DFT results

- HfSnS$_2$Se$_2$, atomically thin sheet, biaxially strained in plane by -1.5%: PBE mean density of states in a window of roughly ±0.2 eV centred on E$_F$ 0.172 states/eV per atom, E(ε) − E(0) 4.818 meV atom⁻¹, average in-plane stress σ$_{2D}$ (+ tensile, − compressive) -1.235 N/m
- La$_2$MoSbSe$_2$ (P$\bar{4}$m2), under 1 GPa: AM05 mean density of states in a window of roughly ±0.2 eV centred on E$_F$ 0.848 states/eV per atom
- InMnO$_3$ (P6$_3$/mmc), with the lattice vectors of InCoO$_3$: PW91 mean density of states in a window of roughly ±0.2 eV centred on E$_F$ 0.191 states/eV per atom, spin polarization near the Fermi level 21.21 %, largest local spin magnetic moment μ$_{spin}$ 3.527 Bohr magnetons; vs measured: InMnO3 (P63cm): ordered moment = 3.25 μB (for Mn, at 1.5 K, by neutron diffraction, on a powder)
- Cr3Si-type Nb$_3$Si: PBE mean density of states in a window of roughly ±0.2 eV centred on E$_F$ 1.348 states/eV per atom
- TiNb$_2$MoC$_2$ (Cm): PBE mean density of states in a window of roughly ±0.2 eV centred on E$_F$ 0.503 states/eV per atom
- RuPtNi$_2$Si$_4$ (Pm): LDA mean density of states in a window of roughly ±0.2 eV centred on E$_F$ 0.361 states/eV per atom
- FeNiB$_2$ (Imma): LDA mean density of states in a window of roughly ±0.2 eV centred on E$_F$ 0.485 states/eV per atom, spin polarization near the Fermi level -32.43 %, largest local spin magnetic moment μ$_{spin}$ 0.674 Bohr magnetons
- HfTiGe2 (R-3m): PBEsol mean density of states in a window of roughly ±0.2 eV centred on E$_F$ 0.275 states/eV per atom, avg. Fermi velocity v$_F$ 3.978 10⁵ m/s
- NbReS2Se2 (P-6m2): SCAN mean density of states in a window of roughly ±0.2 eV centred on E$_F$ 0.666 states/eV per atom
- antiperovskite Co$_3$InN: PBE mean density of states in a window of roughly ±0.2 eV centred on E$_F$ 0.581 states/eV per atom, spin polarization near the Fermi level -39.67 %, largest local spin magnetic moment μ$_{spin}$ 0.965 Bohr magnetons
- Ir4GeSi3 (R3): PBE (remark: doubtful) mean density of states in a window of roughly ±0.2 eV centred on E$_F$ 0.100 states/eV per atom
- B2 PdIn: PBEsol mean density of states in a window of roughly ±0.2 eV centred on E$_F$ 0.353 states/eV per atom, avg. Fermi velocity v$_F$ 10.31 10⁵ m/s
- AlTiCN (P4/mmm), on the lattice of VTiCN: LDA mean density of states in a window of roughly ±0.2 eV centred on E$_F$ 0.061 states/eV per atom
- InGaNAs (P3m1), uniaxial [0001] strain of +3%: PBEsol mean density of states in a window of roughly ±0.2 eV centred on E$_F$ 0.125 states/eV per atom, E(ε) − E(0) 7.641 meV atom⁻¹, uniaxial stress (+ tensile, − compressive) 4.513 GPa
- hexagonal WC (P-6m2), at 4 GPa: PBE mean density of states in a window of roughly ±0.2 eV centred on E$_F$ 0.143 states/eV per atom, direction-averaged ω$_p$ 3.176 eV, ω$_p$ (basal plane) 3.197 eV, intraband plasma frequency ω$_p$ (E ∥ c) 3.134 eV, ⟨ρλ⟩ (orientational average) 26.28 10⁻¹⁶ Ω m², ρλ perpendicular to the c-axis 25.00 10⁻¹⁶ Ω m²
- MoReP$_2$Cl$_2$ (Cm), -4.5% equibiaxial strain in (100): PBE mean density of states in a window of roughly ±0.2 eV centred on E$_F$ 0.483 states/eV per atom
- CuSiSb$_2$ (P4/mmm): rSCAN mean density of states in a window of roughly ±0.2 eV centred on E$_F$ 0.476 states/eV per atom
- LiHg3 (P63/mmc): r2SCAN mean density of states in a window of roughly ±0.2 eV centred on E$_F$ 0.298 states/eV per atom
- SnSeTe (P3m1), -2% biaxial strain in the (0001) plane: LDA mean density of states in a window of roughly ±0.2 eV centred on E$_F$ 0.483 states/eV per atom, avg. Fermi velocity v$_F$ 5.904 10⁵ m/s
- La$_2$FeCoSi$_2$ (P$\bar{4}$m2), -0.5% equibiaxial strain in (100): r2SCAN mean density of states in a window of roughly ±0.2 eV centred on E$_F$ 0.493 states/eV per atom
- Mo2S3 (P21/m), -1.2% biaxial strain in the (100) plane: PBE mean density of states in a window of roughly ±0.2 eV centred on E$_F$ 0.434 states/eV per atom, E(ε) − E(0) 3.555 meV atom⁻¹, average in-plane stress (tensile positive) -2.725 GPa
- CuGaS$_2$ (P3m1), -1.5% equibiaxial strain in (0001): LDA mean density of states in a window of roughly ±0.2 eV centred on E$_F$ 0.138 states/eV per atom
- ZnCu$_2$WO$_4$ (P4/mmm): vdW-DF-C09 mean density of states in a window of roughly ±0.2 eV centred on E$_F$ 0.469 states/eV per atom
- MoPAs (Cmc2$_1$), uniaxial [100] strain of +3.6%: PBE mean density of states in a window of roughly ±0.2 eV centred on E$_F$ 0.220 states/eV per atom, E(ε) − E(0) 13.47 meV atom⁻¹, uniaxial stress (+ tensile, − compressive) 7.414 GPa
- rock-salt HfN: PBE mean density of states in a window of roughly ±0.2 eV centred on E$_F$ 0.300 states/eV per atom, avg. Fermi velocity v$_F$ 11.01 10⁵ m/s
- rock-salt TiN (Fm$\bar{3}$m), -2% equibiaxial strain in (110): LDA (VWN) mean density of states in a window of roughly ±0.2 eV centred on E$_F$ 0.391 states/eV per atom, avg. Fermi velocity v$_F$ 7.401 10⁵ m/s
- Pt$_2$CuAl (P4/mmm): LDA mean density of states in a window of roughly ±0.2 eV centred on E$_F$ 0.182 states/eV per atom, avg. Fermi velocity v$_F$ 6.064 10⁵ m/s
- NbZrO4 (P-4m2): PBEsol mean density of states in a window of roughly ±0.2 eV centred on E$_F$ 0.626 states/eV per atom
- L12 PdCu$_3$: PBE mean density of states in a window of roughly ±0.2 eV centred on E$_F$ 0.378 states/eV per atom, avg. Fermi velocity v$_F$ 6.233 10⁵ m/s, isotropic shear modulus μ (Hill approximation) 49.33 GPa, Young's modulus (Voigt–Reuss–Hill average) 133.1 GPa, elastic stiffness c11 185.8 GPa, elastic stiffness c12 127.8 GPa
- NbWS$_4$ (Cm), uniaxial [010] strain of -4.5%: optB88-vdW mean density of states in a window of roughly ±0.2 eV centred on E$_F$ 0.534 states/eV per atom, E(ε) − E(0) 25.92 meV atom⁻¹, uniaxial stress (+ tensile, − compressive) -9.973 GPa
- rutile NbO$_2$ (P4$_2$/mnm): PBEsol mean density of states in a window of roughly ±0.2 eV centred on E$_F$ 0.511 states/eV per atom
- Mg$_2$InSbO$_2$ (I4/mmm), under 4 GPa: PBEsol mean density of states in a window of roughly ±0.2 eV centred on E$_F$ 0.154 states/eV per atom